First-principles data

Crystal & Symmetry & System & measured & Method & Remark & Result \\
\hline
Cu$_{2}$CdGeSe$_{3}$Te & Cm & uniaxial strain ε = +0.5% along [010] & - & r2SCAN meta-GGA & - & lattice constant a 8.328 Å; lattice constant b 8.339 Å; lattice constant c 6.962 Å; density 5.743 g/cm³; mean distance to the nearest neighbour 2.465 Å; shortest distance from Se to its first shell of neighbours 2.411 Å \\
barium aluminate (BaAl$_{2}$O$_{4}$) & C2 & uniaxial strain ε = -1.2% along [001] & unstrained BaAl2O4 (P6322): volume 14.82 Å³/atom (diffraction) & SCAN+rVV10 & doubtful & volume 14.6 Å³/atom \\
Sc3S2 & R-3m & - & - & BEEF-vdW & - & formation energy -1.52 eV/atom \\
ScNb$_{2}$Mo & Immm & - & - & r2SCAN meta-GGA & - & phonon-limited resistivity at 300 K 44.6 μΩ cm \\
CsRbZn2P2 & P-3m1 & - & - & mTASK & - & theoretical band gap 1.97 eV \\
YCuSn & P63mc & - & - & HSE06 hybrid DFT & - & density of states within about 0.2 eV of the Fermi level 0.111 states/eV per atom \\
Rb$_{2}$MgCdF$_{6}$ & Fm-3m & - & - & HSEsol & - & theoretical smallest direct gap 7.184 eV \\
Y$_{2}$AlN$_{3}$ & P-3m1 & - & - & PET-MAD-S 1.6 (machine-learned potential) & - & volume 12.5 Å³/atom \\
InGa$_{5}$Te$_{3}$Se$_{3}$ & Cm & uniaxial strain ε = -1% along [010] & - & PET-OMAD-S+D3(BJ) (machine-learned potential) & - & lowest optical phonon at the zone centre (negative if imaginary) 34.38 cm⁻¹ \\
ScClI$_{2}$ & Cm & - & - & rVV10 & - & volume 40.1 Å³/atom \\
Nb$_{2}$CuC & R-3m & - & - & HSE06 hybrid DFT & - & elastic Debye temperature 479.2 K \\
Hf$_{2}$PtNi & Amm2 & - & - & r2SCAN meta-GGA & - & density of states within about 0.2 eV of the Fermi level 0.537 states/eV per atom; mean Fermi velocity 3.852 10⁵ m/s; Drude plasma energy (mean over directions) 3.931 eV; resistivity times mean free path, ρλ (mean over directions) 15.29 10⁻¹⁶ Ω m² \\
ZnAl2ZrN4 & Pm & - & - & r2SCAN meta-GGA & - & lowest optical phonon at the zone centre (negative if imaginary) 134.3 cm⁻¹; mean electronic relative permittivity 5.658; long-wavelength refractive index (mean over directions) 2.379 \\
Ca$_{2}$Al$_{2}$Se$_{5}$ & P-3m1 & (0001)-plane biaxial strain: +1.5% & - & DFT-LDA & without LO-TO splitting & highest zone-center phonon frequency 465 cm-1 \\
TaGeSi & C2/c & - & - & optB88-vdW & - & formation energy -0.18 eV/atom \\
Rb$_{2}$NaAlF$_{6}$ & P-3m1 & - & - & DFT (PBEsol) & - & shear modulus (Hill average) 10.47 GPa; Young's modulus (Hill average) 25.59 GPa; elastic constant C11 33.83 GPa; elastic constant C12 10.28 GPa; elastic constant C13 -0.85 GPa \\
WTiZrSnS$_{8}$ & P-1 & - & - & DFT (PBEsol) & - & transverse speed of sound in a polycrystal 2.384 km/s; elastic Debye temperature 283.5 K \\
CaF2-type chromium dioxide & - & - & CrO2 (P42/mnm): highest zone-centre phonon 682 cm⁻¹ (polarized Raman spectroscopy) & HSE06 hybrid DFT & without LO-TO splitting & highest zone-center phonon frequency 649 cm-1 \\
Mg3BeP2N6 & P1 & - & - & r2SCAN meta-GGA & - & hole mass (harmonic mean over directions) 1.259 m_e; shear modulus (Hill average) 104.7 GPa; Young's modulus (Hill average) 262.8 GPa; highest zone-centre vibration of the computed cell 1068 cm⁻¹; energy of mixing from Mg2PN3 and Be2PN3 in the Cmc21 structure 39.33 meV/atom; Poisson's ratio (Hill average) 0.255 \\
CaF2-type cobalt disilicide & - & under +4.5% shear between [110] and [001] & - & AM05 & - & density of states within about 0.2 eV of the Fermi level 0.350 states/eV per atom; mean Fermi velocity 7.238 10⁵ m/s \\
MgS$_{2}$ & Pnnm & - & - & r2SCAN meta-GGA & - & theoretical band gap 2.32 eV \\
Na$_{3}$In$_{2}$GaO$_{6}$ & C2/m & - & - & DFT (PBEsol) & - & volume 12.0 Å³/atom \\
Heusler MnNi$_{2}$Al & - & - & MnNi2Al (alloy, Pm-3m): formation enthalpy -128 kJ/mol, or -0.3317 eV/atom (high-temperature direct reaction calorimetry) & RPA@PBEsol & doubtful: it includes the strain energy of another functional's geometry & formation energy -0.43 eV/atom \\
La4Cu3Ge & Pmm2 & - & - & DFT (PBEsol) & - & theoretical band gap 0.00 eV \\